Computed values

According to SevenNet-0 (machine-learned potential), Pb2ScTaO6 (space group P4/mmm) (at 2 GPa) has a V/N of 13.6 Å^3/atom.

According to DFT (LDA), cubic SnBi (space group Fm-3m, #225) has a theoretical band gap E_g of 0.00 eV.

According to DFT (PBE), rhombohedral ordered Ga0.5Al0.5As0.5Sb0.5 (space group R3m, #160) ((10-10)-plane biaxial strain: +2%) has an elastic strain energy of 7.401 meV per atom and a mean in-plane stress σ_∥ (positive = tensile) of 2.144 GPa.

When unstrained CuCl (nantokite, F-43m) is measured, the density is 4.136 g/cm³ (298 K). When unstrained CuCl (wurtzite, P63mc) is measured, a = 3.91, c = 6.42 Å (298 K). According to DFT (PBE), wurtzite copper monochloride (space group P63mc, #186) ((0001)-plane biaxial strain: -0.5%) has a unit-cell edge length a of 3.811 Å, a c-axis length of 6.373 Å, a D_calc of 4.101 g/cm³, a mean nearest-neighbour (NN) spacing of 2.333 Å, a shortest Cu nearest-neighbour distance of 2.333 Å and a distance from Cu to its farthest first-shell neighbor of 2.360 Å.

According to DFT (PBEsol), rhombohedral ordered Zn0.5Cd0.5WO3 (space group R3, #146) (at 10 GPa) has a density of states within about 0.2 eV of the Fermi energy of 0.438 states/eV per atom.

In the lab, unstrained ZnSe (zincblende, F-43m) shows a highest zone-centre phonon of 207 cm⁻¹ (Raman scattering). According to PBE+D3(BJ), hexagonal ZnSe (zinc monoselenide) (space group P63mc, #186) (in the unit cell of ZnS) (remark: without LO-TO splitting) has a maximum zone-center phonon frequency (no LO-TO splitting) of 283 cm⁻¹.

According to DFT (PBE), cubic ordered ZnSe0.75S0.25 (space group Pm-3m, #221) has a V/N of 18.6 Å^3/atom.

When LiFePO4 (Pnma) is measured, the volume is 10.39 Å³/atom (293 K, diffraction). According to PET-OMat-S (machine-learned potential), LiFePO4 (space group R-3) (remark: not the ground state) has a V/N of 11.9 Å^3/atom.

Experimentally, unstrained Sr3P2O8 (R-3m) has a volume of 12.69 Å³/atom (diffraction). According to DFT (PBEsol), palmierite-type Sr3P2O8 (+1% uniaxial strain parallel to [11-20]) has a V/N of 12.7 Å^3/atom.

At the DFT (r2SCAN) level, rhombohedral LiBiO3 (lithium bismuthate) (space group R-3c, #167) shows a formation energy from the elements of -1.35 eV per atom.

According to hybrid DFT (HSE06), an isolated sheet of ZnWO4 (zinc tungsten oxide) (biaxial in-plane strain ε = -1%) has an electron affinity χ of 3.69 eV.

At the DFT (r2SCAN) level, monoclinic ordered Hg0.5Zn0.5S (space group Cm, #8) (+3% axial strain along [010] at fixed cross-section) shows a mean nearest-neighbour (NN) spacing of 2.429 Å, a shortest Hg nearest-neighbour distance of 2.531 Å and a distance from Hg to its farthest first-shell neighbor of 2.582 Å.

At the PET-OMat-S (machine-learned potential) level, rhombohedral ordered AlAs0.8Sb0.2 (space group R3m, #160) (+1.6% uniaxial strain parallel to [0001]) shows an elastic strain energy of 2.307 meV per atom and a longitudinal stress in uniaxial tension (+) or compression (−) of 1.842 GPa.

When ZnO (P63mc) is measured, the band gap is 3.4 eV (0 K). At the PW91 level, B4 zinc monoxide shows a theoretical band gap E_g of 0.96 eV.

In the lab, unstrained SiC (phase not stated) shows a static permittivity of 9.66 (single crystal, 300 K). According to DFT (PBEsol), wurtzite carborundum ((10-10)-plane biaxial strain: +1.5%) has a static ε_r of 10.8.

According to DFT (PBEsol), orthorhombic Sn2InCuO6 (space group Amm2, #38) has a magnetic moment of 0.02 μ_B/atom.